1. ordered Si0.5Ge0.25Sn0.25 [P-4m2]: DFT (r2SCAN) volume 24 Å³/atom
2. rock-salt ScS [Fm-3m]: DFT (PBEsol) volume 17 Å³/atom; vs experiment: volume = 17.23 Å³/atom (diffraction)
3. antifluorite K2Te: optB88-vdW volume 45 Å³/atom; vs experiment: volume = 45.15 Å³/atom (diffraction)
4. LiBO2 [I-42d], +1.5% biaxial strain parallel to (001): PW91 volume 7 Å³/atom; vs experiment: unstrained LiBO2 (P21/c): volume = 9.26 Å³/atom (diffraction)
5. Ga2AlN3 [P3m1], +2% biaxial strain parallel to (0001): DFT (PBEsol) volume 11 Å³/atom
6. ZnSe [P63/mmc]: PET-OMat-S (machine-learned potential) volume 20 Å³/atom; vs experiment: ZnSe (F-43m): volume = 22.55 Å³/atom (diffraction)
7. cubic Li3Sb: DFT (PBEsol) volume 17 Å³/atom; vs experiment: volume = 17.75 Å³/atom (diffraction)
8. TaWGe4 [P4/mmm]: MACE-MPA-0 (machine-learned potential) volume 16 Å³/atom
9. fluorite-type PtSn2: rSCAN volume 23 Å³/atom; vs experiment: volume = 22.25 Å³/atom (diffraction)
10. Ta2TiC3 [Immm]: DFT (LDA) volume 10 Å³/atom
11. tetragonal SiS2 [I-42d], -3% biaxial strain parallel to (001): DFT (PBEsol) volume 21 Å³/atom; vs experiment: unstrained SiS2 (I-42d): volume = 21.34 Å³/atom (diffraction)
12. Sr2AsI [R-3m]: DFT (PBEsol) volume 35 Å³/atom